{"formula": "zinc germanate (Zn2GeO4)", "sg": "I-42d", "xc": "r2SCANh", "theoretical band gap [eV]": 3.5, "measured": "Zn2GeO4 (R-3): band gap 4.68 eV"}
{"formula": "Zr2VMnGe2", "sg": "P-4m2", "xc": "PBEsol", "remark": "doubtful", "theoretical band gap [eV]": 0.0}
{"formula": "IrCoAl2", "sg": "P4/mmm", "xc": "WC", "theoretical band gap [eV]": 0.0}
{"formula": "Ag7Al", "sg": "Fmmm", "case": "+3% shear strain between [010] and [100]", "xc": "r²SCAN", "theoretical band gap [eV]": 0.0}
{"formula": "Ti3MoRu3Co", "sg": "P4mm", "case": "biaxially strained by +1% in the (100) plane", "xc": "PBEsol", "theoretical band gap [eV]": 0.0}
{"formula": "Rh4As4Te3Se", "sg": "R3", "xc": "B3PW91", "theoretical band gap [eV]": 1.3}
{"formula": "C8H7BrO2", "sg": "P-1", "case": "+2% (001) biaxial strain, out-of-plane dimension fixed", "xc": "r2SCAN+D3(BJ)", "theoretical band gap [eV]": 2.7}
{"formula": "Zn2CdSe3", "sg": "Cmc21", "xc": "evGW0@r2SCAN", "theoretical band gap [eV]": 2.3}
{"formula": "Mn2Co4AlGe", "sg": "P4/mmm", "case": "uniaxial strain ε = -1.5% along [001]", "xc": "PBEsol", "theoretical band gap [eV]": 0.0}
{"formula": "Ir7Ga", "sg": "Fm-3m", "xc": "HSE06", "theoretical band gap [eV]": 0.0}
{"formula": "carbon dioxide (CO2)", "sg": "Pbcn", "case": "at p = 1 GPa", "xc": "r2SCAN+D4", "theoretical band gap [eV]": 7.3}
{"formula": "Tl3SeO3F3", "sg": "R3", "case": "with the lattice vectors of Tl3TeO3F3", "xc": "revPBE0", "theoretical band gap [eV]": 3.9}
{"formula": "Sc3Ni2Ag", "sg": "P4/mmm", "xc": "OFR2", "theoretical band gap [eV]": 0.0}
{"formula": "Ni5AgIn9", "sg": "P31m", "case": "biaxially strained by -1% in the (0001) plane", "xc": "r²SCAN", "theoretical band gap [eV]": 0.0}
{"formula": "diniobium carbide (Nb2C)", "sg": "P-3m1", "case": "[1-100], [11-20] shear strain component = +3.6%", "xc": "PBEsol+DMFT", "theoretical band gap [eV]": 0.0, "measured": "unstrained NbC0.5 (alloy, orthorhombic): band gap 0 eV (a metal, no gap)"}
{"formula": "Y2FeC", "sg": "Immm", "case": "biaxially strained by -1% in the (001) plane", "xc": "SOGGA", "theoretical band gap [eV]": 0.0}
{"formula": "ScGa3Al3N7", "sg": "Cm", "case": "uniaxial strain ε = -3% along [010]", "xc": "HSE06", "theoretical band gap [eV]": 3.9}
{"formula": "C16H22O8", "sg": "P-1", "case": "at 2 GPa", "xc": "evGW@r2SCAN", "theoretical band gap [eV]": 6.0}
{"formula": "Li2PbSnS2Se2", "sg": "C2", "xc": "r²SCAN", "theoretical band gap [eV]": 2.2}
{"formula": "gamma-gallium selenide", "xc": "DD-r2SCANH", "theoretical band gap [eV]": 2.1, "measured": "band gap 2.0 eV"}
{"formula": "AgTi4", "sg": "R-3m", "case": "on the lattice of AgAl4", "xc": "PBEsol", "theoretical band gap [eV]": 0.0}
{"formula": "tetragonal zircon BVO", "xc": "HSE06", "theoretical band gap [eV]": 3.7}
{"formula": "Ti5Se6", "sg": "R-3m", "xc": "r2SCAN+rVV10", "theoretical band gap [eV]": 0.0}
{"formula": "Ru4Cu5Al3", "sg": "P3m1", "xc": "HISS+SOC", "theoretical band gap [eV]": 0.0}